Task: estimate the MACE-MPA-0 (machine-learned potential) result for ordered Ge0.75Si1.25C (Pm) (under an applied pressure of 10 GPa) (remark: doubtful: it relaxed to a cell whose proportions differ from the given one's by over 8%).
Answer: cell volume per atom 12.9 Å³/atom

Measurements on Co (Fm-3m) find a volume of 11.13 Å³/atom (291 K, diffraction).
Task: estimate the LDA result for Co (Fm-3m).
Answer: cell volume per atom 10.0 Å³/atom